Calculated properties

| formula | symmetry | system | functional | remark | result | experiment |
|---|---|---|---|---|---|---|
| AlMo$_2$Ru | Ama2, #40 | - | PET-MAD-S 1.6 (machine-learned potential) | - | bulk modulus 203 GPa | - |
| SrSnO3 | Cmcm | - | HISS | - | theoretical electronic band gap 5.44 eV | SrSnO3 (perovskite, Pnma): optical gap = 4.06 eV |
| TaBiSrBaO$_6$ | R3, #146 | - | SevenNet-0 (machine-learned potential) | - | cell volume per atom 15.8 Å^3/atom | - |
| AlIrRuZr | F$\bar{4}$3m, #216 | - | PET-OMat-S (machine-learned potential) | - | polycrystalline shear modulus in the Voigt-Reuss-Hill approximation 102.2 GPa; VRH-averaged elastic modulus E 262.2 GPa; c$_{11}$ 349.7 GPa; c$_{12}$ 127.4 GPa; c$_{44}$ 96.60 GPa; Poisson's ratio ν$_H$ in the Hill approximation 0.283 | - |
| InScY$_2$N$_4$ | Cmmm, #65 | -2% uniaxial strain along [010] | optB88-vdW | - | theoretical direct gap E$_g$,dir 0.775 eV | - |
| Ni$_5$Ta | P$\bar{6}$2m, #189 | -1.5% uniaxial strain along [0001] | HSE | - | average DOS within approximately ±0.2 eV of the Fermi level 0.490 states/eV per atom; strain energy 2.273 meV/atom; uniaxial stress (tension positive) -4.446 GPa | - |
| trigonal F6LiTiTl | P312 | - | GGA-PBEsol | - | frequency of the lowest Γ-point optical mode (negative values denote imaginary frequencies) 49.98 cm⁻¹ | - |
| Rh$_2$Ta | P6$_3$/mmc, #194 | - | HISS+SOC | - | cell volume per atom 14.8 Å^3/atom | - |
| ZnLa$_3$N | P4/mmm, #123 | - | GGA-PBEsol | - | average DOS within approximately ±0.4 eV of the Fermi level 0.821 states/eV per atom | - |
| Tl2ZrCl4IBr | Cm | - | r²SCAN | - | E$_f$ -1.62 eV/atom | - |
| V3Sb | Pm-3n | on the lattice of V3Ge | HSE12s | without LO-TO splitting | maximum zone-center phonon frequency (no LO-TO splitting) 347 cm⁻¹ | - |
| Al$_3$AgAs$_2$Te$_2$ | P$\bar{4}$m2, #115 | - | PET-OMAD-S (machine-learned potential) | - | cell volume per atom 26.3 Å^3/atom | - |
| Mn$_4$Pd$_3$Pt | I4/mmm, #139 | -3.6% uniaxial strain along [100], other dimensions held | PBEsol+DMFT | - | maximum dynamically screened moment of a d shell in the paramagnetic state 3.911 μB; highest instantaneous on-site magnetic moment of the d electrons 4.007 μB | - |
| Be4SeO3 | P-43m | - | GGA-PBEsol | - | S-wave velocity of the polycrystalline material 5.243 km/s; Debye temperature (elastic) 826.8 K | - |
| W3SiGe5 | C2 | +3.6% shear strain between [001] and [010] | PET-MAD-S 1.6 (machine-learned potential) | - | strain energy 7.640 meV/atom; shearing stress 4.651 GPa | - |
| AgSbSe | Pnma, #62 | - | HSE | - | theoretical direct gap E$_g$,dir 0.622 eV | - |
| SnAuAs | P3m1, #156 | - | r²SCAN | doubtful | average Fermi velocity 9.505 10⁵ m/s | - |
| Sc$_2$Lu$_2$N$_2$O$_3$ | Cm, #8 | - | PBE0 | doubtful: it includes the strain energy of another functional's geometry | alloy formation enthalpy from the C2/m parent compounds Lu$_4$N$_2$O$_3$ and Sc$_4$N$_2$O$_3$ 17.31 meV/atom | - |
| FeMn3Al2 | P4/mmm | - | BLYP | - | magnetization M 1.55 μB/atom | - |
| Zn$_2$PtBaGe | I4mm, #107 | - | GGA-PBEsol | - | E$_f$ -0.53 eV/atom | - |
| LaCuOS (lanthanum copper oxysulfide) | P4/nmm, #129 | - | HSE | - | theoretical electronic band gap 2.98 eV | band gap = 3.14 eV (tetragonal layered LaCuOS-type, powder, optical absorption edge) |
| Cd$_2$Pb$_2$S$_3$Te | Pm, #6 | - | GGA-PBEsol | doubtful | relative permittivity ε$_r$ (electronic contribution, averaged over directions) 9.390; isotropically averaged refractive index n(λ → ∞) 3.064 | - |
| VZr$_3$Hf$_2$N$_6$ | P$\bar{6}$2m, #189 | - | GGA-PBEsol | - | E$_f$ -1.70 eV/atom | - |
| In$_3$Co$_4$Ge | Pmmm, #47 | - | HSEsol | doubtful | cell volume per atom 14.5 Å^3/atom | - |